At the WC level, triclinic Mg4HfGe3O12 (P-1) (remark: doubtful: it includes the strain energy of another functional's geometry) shows a ΔEf of -2.41 eV atom⁻¹.
At the PBEsol level, orthorhombic TiTaN2 (Pmmn) shows a B0 of 321 GPa.
At the HSE06 level, trigonal HfTiN (P3m1) shows a ΔEf of -1.29 eV atom⁻¹.
At the r²SCAN level, monoclinic La6Te4SO (C2/m) (at 8 GPa) shows a unit-cell parameter a of 22.88 Å, a b-axis lattice constant of 4.110 Å, a lattice parameter c of 7.166 Å, a volumetric mass density of 7.214 g/cm³, a mean NN distance of 2.893 Å and a shortest O–neighbor distance in the first coordination shell of 2.606 Å.
According to PBEsol, monoclinic GaAl3PAs3 (Cm) has a cell volume per atom of 22.2 Å³ per atom.
According to GFN1-xTB (tight binding), wurtzite BP (P63mc) (-1.2% uniaxial strain along [0001]) has a computed smallest direct gap of 2.572 eV. Experimentally, BP (F-43m) has a smallest direct gap of 4.25 eV (film, photo- and electroreflectance).
According to r²SCAN, orthorhombic Ca4Zn4Si3Ge (Imm2) has a cell volume per atom of 21.2 Å³ per atom.
According to r²SCAN, rhombohedral Be2Cd3STe4 (R3m) has a lowest zone-center optical phonon frequency (negative if imaginary) of -149.9 1/cm.
At the PBEsol level, tetragonal AuCl (I41/amd) shows a Debye characteristic temperature from elastic data of 73.46 K.
According to HSE06, rhombohedral InGaAl3As5 (R3m) (on the lattice of InGaAl3P5) has a computed smallest direct gap of 1.761 eV.
At the HSE06 level, rhombohedral BaMgSe2O6 (R-3) shows a computed smallest direct gap of 5.904 eV.
According to GFN1-xTB (tight binding), lonsdaleite Si (-3% biaxial strain in the (10-10) plane) has a cell volume per atom of 21.2 Å³ per atom. Measurements on unstrained Si (Fd-3m) find a volume of 20.02 Å³/atom (298 K, diffraction).
According to TASK, monoclinic LiAuAs2 (C2/m) (remark: doubtful) has an electron effective mass m* of 0.27 m₀.
At the r2SCAN+SOC level, trigonal Ga2AlN2As (P3m1) (at 4 GPa) shows a cell volume per atom of 13.9 Å³ per atom.
At the r2SCAN+D3(BJ)-ATM level, Si5C3 (R3m) (+1% uniaxial strain along [0001]) shows an electronic DOS in a window of about ±0.2 eV centered on the Fermi energy of 0.156 states/eV per atom, an E_strain of 1.724 meV per atom and a uniaxial stress (tension positive) of 4.425 GPa.
According to r²SCAN, Rb3In2I5 (C2/m) has an electron effective mass m* of 0.66 m₀.